Simulation summary

PET-MAD-S 1.6 (machine-learned potential) run on monoclinic IrPtGeSi (space group No. 6) finished: G_VRH = 79.06 GPa, polycrystalline Young's modulus (Hill) = 203.8 GPa, Poisson's ratio (Voigt–Reuss–Hill average) = 0.289
PET-OMAD-S+D3(BJ) (machine-learned potential) run on trigonal Ga₁₂TeS₅Se₆ (space group No. 157) finished: G_VRH = 23.51 GPa, polycrystalline Young's modulus (Hill) = 58.32 GPa, maximum phonon frequency at Γ (simulation cell) = 341.3 cm-1, mixing enthalpy with respect to P-6m2 Ga₂TeSe and P-6m2 Ga₂SSe = -0.353 meV per atom
PET-MAD-S 1.6 (machine-learned potential) run on rhombohedral HfPbSi₄N₈ (space group No. 160) finished: G_VRH = 96.29 GPa, polycrystalline Young's modulus (Hill) = 243.3 GPa, elastic constant C11 = 398.5 GPa, elastic constant C12 = 165.4 GPa, elastic constant C13 = 84.72 GPa, elastic constant C33 = 199.8 GPa
PBE run on tetragonal Zn₄TeSeO₂ (space group No. 111) finished: G_VRH = 24.79 GPa, polycrystalline Young's modulus (Hill) = 66.86 GPa, maximum phonon frequency at Γ (simulation cell) = 328.7 cm-1, Poisson's ratio (Voigt–Reuss–Hill average) = 0.349, vL (polycrystal) = 4.358 km s⁻¹, polycrystalline transverse sound velocity = 2.101 km s⁻¹
PET-OMat-S (machine-learned potential) run on Nb3Sb (space group Pm-3n) finished: G_VRH = 52.69 GPa, polycrystalline Young's modulus (Hill) = 141.8 GPa, elastic constant C11 = 237.0 GPa, elastic constant C12 = 111.9 GPa, elastic constant C44 = 46.97 GPa, Poisson's ratio (Voigt–Reuss–Hill average) = 0.346
PBEsol run on rhombohedral ordered In₀.₇₅Ga₀.₂₅Sb₀.₇₅P₀.₂₅ (space group No. 160) (remark: doubtful) finished: G_VRH = 23.99 GPa, polycrystalline Young's modulus (Hill) = 61.93 GPa, Poisson's ratio (Voigt–Reuss–Hill average) = 0.291, empirical Vickers hardness estimate = 3.623 GPa, vL (polycrystal) = 3.844 km s⁻¹, polycrystalline transverse sound velocity = 2.089 km s⁻¹
optB88-vdW run on hexagonal ordered W₀.₅Mo₀.₅Te₂ (space group No. 187) finished: G_VRH = 25.08 GPa, polycrystalline Young's modulus (Hill) = 61.47 GPa, elastic constant C11 = 119.8 GPa, elastic constant C12 = 32.41 GPa
MACE-MPA-0 (machine-learned potential) run on monoclinic Mg₂CdZn₃O₆ (space group No. 6) finished: G_VRH = 59.81 GPa, polycrystalline Young's modulus (Hill) = 158.2 GPa, maximum phonon frequency at Γ (simulation cell) = 541.8 cm-1, mixing enthalpy with respect to Pm MgZnO₂ and Pm CdZnO₂ = 21.64 meV per atom
PET-MAD-S 1.6 (machine-learned potential) run on monoclinic ordered Ta₀.₇₅Nb₀.₂₅C (space group No. 12) finished: G_VRH = 137.8 GPa, polycrystalline Young's modulus (Hill) = 348.7 GPa, Poisson's ratio (Voigt–Reuss–Hill average) = 0.266, vL (polycrystal) = 5.823 km s⁻¹, polycrystalline transverse sound velocity = 3.289 km s⁻¹, elastic-constant Debye temperature TD = 487.6 K
PBE run on cubic ordered InSb₀.₂₅P₀.₇₅ (space group No. 215) (remark: doubtful) finished: G_VRH = 19.79 GPa, polycrystalline Young's modulus (Hill) = 52.63 GPa, maximum phonon frequency at Γ (simulation cell) = 282.0 cm-1, Poisson's ratio (Voigt–Reuss–Hill average) = 0.330, empirical Vickers hardness estimate = 2.988 GPa, vL (polycrystal) = 4.005 km s⁻¹
EAM (force field) run on orthorhombic ordered TaW₀.₅Mo₀.₅ (space group No. 71) finished: G_VRH = 97.72 GPa, polycrystalline Young's modulus (Hill) = 257.4 GPa, Poisson's ratio (Voigt–Reuss–Hill average) = 0.317, vL (polycrystal) = 4.786 km s⁻¹, polycrystalline transverse sound velocity = 2.478 km s⁻¹, elastic-constant Debye temperature TD = 322.9 K
PET-OMAD-S (machine-learned potential) run on Pt2GeSi (space group P21/m) finished: G_VRH = 56.97 GPa, polycrystalline Young's modulus (Hill) = 153.8 GPa, Poisson's ratio (Voigt–Reuss–Hill average) = 0.350, vL (polycrystal) = 4.335 km s⁻¹, polycrystalline transverse sound velocity = 2.083 km s⁻¹, elastic-constant Debye temperature TD = 279.5 K
PET-OMAD-S (machine-learned potential) run on orthorhombic SnSi₄CGe₄ (space group No. 44) finished: G_VRH = 45.33 GPa, polycrystalline Young's modulus (Hill) = 115.4 GPa, Poisson's ratio (Voigt–Reuss–Hill average) = 0.273, empirical Vickers hardness estimate = 6.845 GPa, vL (polycrystal) = 5.705 km s⁻¹, polycrystalline transverse sound velocity = 3.190 km s⁻¹
PBEsol run on HfTiZr2O8 (space group C222) finished: G_VRH = 43.61 GPa, polycrystalline Young's modulus (Hill) = 121.4 GPa, mixing enthalpy with respect to I-4m2 HfZrO₄ and I-4m2 TiZrO₄ = 3.709 meV per atom
PBEsol run on tetragonal GeSi₁₁ (space group No. 115) finished: G_VRH = 60.54 GPa, polycrystalline Young's modulus (Hill) = 148.2 GPa, elastic constant C11 = 178.3 GPa, elastic constant C12 = 32.22 GPa
MACE-MPA-0 (machine-learned potential) run on monoclinic MgSiO₃ (space group No. 12) finished: G_VRH = 80.37 GPa, polycrystalline Young's modulus (Hill) = 198.2 GPa, Poisson's ratio (Voigt–Reuss–Hill average) = 0.233, vL (polycrystal) = 8.492 km s⁻¹, polycrystalline transverse sound velocity = 5.012 km s⁻¹, elastic-constant Debye temperature TD = 757.0 K [experiment: MgSiO3 (Pbca): Poisson's ratio 0.215 (295 K, Voigt-Reuss-Hill average of measured elastic constants); MgSiO3 (Pnma): longitudinal speed of sound 11.03 km/s (isotropic average of Brillouin elastic constants); MgSiO3 (perovskite, Pnma): shear modulus 184.2 GPa (298 K, Voigt-Reuss-Hill average), transverse speed of sound 6.69 km/s (298 K); MgSiO3 (phase not stated): Young's modulus 90 GPa (ceramic), Debye temperature 710 K]
rigid-ion Morse (force field) run on rhombohedral MnCoSn₂O₆ (space group No. 146) (remark: not the ground state) finished: G_VRH = 92.73 GPa, polycrystalline Young's modulus (Hill) = 235.5 GPa, maximum phonon frequency at Γ (simulation cell) = 794.2 cm-1, mixing enthalpy with respect to R3c MnSnO₃ and R3c CoSnO₃ = 3.643 meV per atom, Poisson's ratio (Voigt–Reuss–Hill average) = 0.270, vL (polycrystal) = 6.756 km s⁻¹
PET-MAD-S 1.6 (machine-learned potential) run on hexagonal ordered ScTa₀.₅Nb₀.₅N₂ (space group No. 187) finished: G_VRH = 186.1 GPa, polycrystalline Young's modulus (Hill) = 447.1 GPa, elastic constant C11 = 501.9 GPa, elastic constant C12 = 128.0 GPa, elastic constant C13 = 122.5 GPa, elastic constant C33 = 495.1 GPa
PET-OMat-S (machine-learned potential) run on tetragonal ordered W₀.₅Mo₀.₅N (space group No. 107) finished: G_VRH = 111.1 GPa, polycrystalline Young's modulus (Hill) = 286.5 GPa, elastic constant C11 = 527.1 GPa, elastic constant C12 = 220.4 GPa, elastic constant C13 = 130.4 GPa, elastic constant C33 = 235.3 GPa
PBEsol run on hexagonal MoO₃ (space group No. 191) finished: G_VRH = 106.6 GPa, polycrystalline Young's modulus (Hill) = 264.8 GPa, elastic constant C11 = 357.3 GPa, elastic constant C12 = 82.97 GPa, elastic constant C13 = 34.27 GPa, elastic constant C33 = 532.9 GPa
PET-MAD-S 1.6 (machine-learned potential) run on monoclinic Cu₄BiAs₂PS₄ (space group No. 6) finished: G_VRH = 24.74 GPa, polycrystalline Young's modulus (Hill) = 66.09 GPa, maximum phonon frequency at Γ (simulation cell) = 421.1 cm-1, mixing enthalpy with respect to Pm Cu₄BiAs₃S₄ and Pm Cu₄BiP₃S₄ = 3.922 meV per atom
MACE-MPA-0 (machine-learned potential) run on MgZn4S5 (space group Imm2) finished: G_VRH = 27.55 GPa, polycrystalline Young's modulus (Hill) = 72.76 GPa, maximum phonon frequency at Γ (simulation cell) = 335.8 cm-1, Poisson's ratio (Voigt–Reuss–Hill average) = 0.321, vL (polycrystal) = 5.409 km s⁻¹, polycrystalline transverse sound velocity = 2.780 km s⁻¹
optB88-vdW run on cubic ordered Cs₀.₂₅Rb₀.₇₅H (space group No. 221) finished: G_VRH = 9.29 GPa, polycrystalline Young's modulus (Hill) = 22.35 GPa, mixing enthalpy with respect to Fm-3m RbH and Fm-3m CsH = 11.65 meV per atom, Poisson's ratio (Voigt–Reuss–Hill average) = 0.203, vL (polycrystal) = 2.927 km s⁻¹, polycrystalline transverse sound velocity = 1.787 km s⁻¹
MACE-MPA-0 (machine-learned potential) run on orthorhombic ordered NiGe₀.₅Si₀.₅ (space group No. 31) finished: G_VRH = 63.51 GPa, polycrystalline Young's modulus (Hill) = 166.6 GPa
PET-OMat-S (machine-learned potential) run on Co2PdNiGe4 (space group Pm) finished: G_VRH = 53.79 GPa, polycrystalline Young's modulus (Hill) = 143.1 GPa, Poisson's ratio (Voigt–Reuss–Hill average) = 0.330
MEAM (force field) run on hexagonal MgAl₇ (space group No. 187) finished: G_VRH = 27.90 GPa, polycrystalline Young's modulus (Hill) = 73.72 GPa, maximum phonon frequency at Γ (simulation cell) = 321.3 cm-1, enthalpy of mixing ΔH_mix with respect to pure P63/mmc magnesium and P63/mmc aluminum = 4.548 meV per atom, Poisson's ratio (Voigt–Reuss–Hill average) = 0.321, vL (polycrystal) = 6.452 km s⁻¹
PET-MAD-S 1.6+D3(BJ) (machine-learned potential) run on cubic ordered Rb₂Se₀.₂₅S₀.₇₅ (space group No. 221) finished: G_VRH = 7.43 GPa, polycrystalline Young's modulus (Hill) = 19.60 GPa, maximum phonon frequency at Γ (simulation cell) = 180.5 cm-1, mixing enthalpy with respect to Fm-3m Rb₂Se and Fm-3m Rb₂S = 2.199 meV per atom, Poisson's ratio (Voigt–Reuss–Hill average) = 0.319, vL (polycrystal) = 3.026 km s⁻¹
PBEsol run on Al6AsP3Sb2 (space group C2) finished: G_VRH = 37.18 GPa, polycrystalline Young's modulus (Hill) = 94.99 GPa, maximum phonon frequency at Γ (simulation cell) = 405.7 cm-1, mixing enthalpy with respect to I-4m2 Al₃As₂Sb and I-4m2 Al₃P₂Sb = 1.382 meV per atom, Poisson's ratio (Voigt–Reuss–Hill average) = 0.277, empirical Vickers hardness estimate = 5.614 GPa
MEAM (force field) run on TiCo (space group P4/mmm) finished: G_VRH = 110.5 GPa, polycrystalline Young's modulus (Hill) = 274.3 GPa, Poisson's ratio (Voigt–Reuss–Hill average) = 0.241, vL (polycrystal) = 6.747 km s⁻¹, polycrystalline transverse sound velocity = 3.942 km s⁻¹, elastic-constant Debye temperature TD = 561.3 K [experiment: TiCo (Pm-3m): shear modulus 54 GPa, Young's modulus 143 GPa, Debye temperature 400 K (from elastic constants, quoted from Siethoff)]
PET-MAD-S 1.6 (machine-learned potential) run on monoclinic Cd₆S₄TeSe (space group No. 8) finished: G_VRH = 29.81 GPa, polycrystalline Young's modulus (Hill) = 77.24 GPa, maximum phonon frequency at Γ (simulation cell) = 252.5 cm-1, Poisson's ratio (Voigt–Reuss–Hill average) = 0.296, vL (polycrystal) = 4.023 km s⁻¹, polycrystalline transverse sound velocity = 2.167 km s⁻¹
PET-OMat-S (machine-learned potential) run on orthorhombic ZrTiN (space group No. 31) finished: G_VRH = 106.5 GPa, polycrystalline Young's modulus (Hill) = 266.5 GPa
PBEsol run on tetragonal ordered InAs₀.₅P₀.₂₅Sb₀.₂₅ (space group No. 111) finished: G_VRH = 24.82 GPa, polycrystalline Young's modulus (Hill) = 64.54 GPa, maximum phonon frequency at Γ (simulation cell) = 284.3 cm-1, mixing enthalpy with respect to P-43m In₄P₃Sb and P-43m In₄As₃Sb = 1.926 meV per atom, Poisson's ratio (Voigt–Reuss–Hill average) = 0.300, empirical Vickers hardness estimate = 3.748 GPa